Computed values

| formula | symmetry | theory | total magnetic moment per atom [μ_B/atom] | measured |
|---|---|---|---|---|
| Sr4AsS2 | Cmcm | r2SCAN+rVV10 | 0.0 | - |
| tetragonal Hf2CuAu3 | #99 | r2SCAN meta-GGA | 0.0 | - |
| cubic TiMn | #227 | r2SCAN meta-GGA | 1.1 | - |
| tetragonal LaY2Cu | #123 | r2SCAN meta-GGA | 0.0 | - |
| hexagonal Ba5Bi3 | #193 | r2SCAN+rVV10 | 0.0 | - |
| monoclinic Rb6I2Cl3 | #12 | r2SCAN+rVV10 | 0.0 | - |
| monoclinic Rb2TcS3 | #12 | r2SCAN+rVV10 | 0.0 | - |
| triclinic HgCrF6 | #2 | r2SCAN+U | 0.2 | - |
| rhombohedral PuNCl | #166 | r2SCAN+rVV10 | 1.3 | - |
| monoclinic BiFeO | #13 | r2SCAN+rVV10 | 0.0 | - |
| half-Heusler TiNiSb | - | PBE+U | 0.0 | - |
| monoclinic Ca2La3N4 | #12 | r2SCAN meta-GGA | 0.0 | - |
| Co3Cr3Te2O16 | Cm | r2SCAN+U | 0.3 | - |
| orthorhombic MnAl3 | #62 | r2SCAN meta-GGA | 0.7 | - |
| orthorhombic Sr4Cr3O10 | #64 | r2SCAN+U | 0.0 | - |
| monoclinic YVO3 | #14 | r2SCAN+U | 0.0 | - |
| Rb2Fe2I7 | Cm | r2SCAN+U+rVV10 | 0.0 | - |
| BaIrSi | P4/nmm | r2SCAN+rVV10 | 0.0 | - |
| monoclinic Rb2Ag2UTe4 | #12 | r2SCAN+rVV10 | 0.0 | - |
| monoclinic Y3RuSi3 | #12 | r2SCAN meta-GGA | 0.0 | - |
| monoclinic ordered Ba3PdI1.5Br0.5 | #12 | r2SCAN+rVV10 | 0.0 | - |
| 3R-Y2Ni7 | - | r2SCAN meta-GGA | 0.2 | saturation moment per atom = 0.06244 μB (3-layer polytype, polycrystal, 5 K, magnetisation to 9 T) |
| tetragonal MnCo | #129 | r2SCAN meta-GGA | 0.0 | - |
| tetragonal Sr6AuZn | #139 | r2SCAN meta-GGA | 0.0 | - |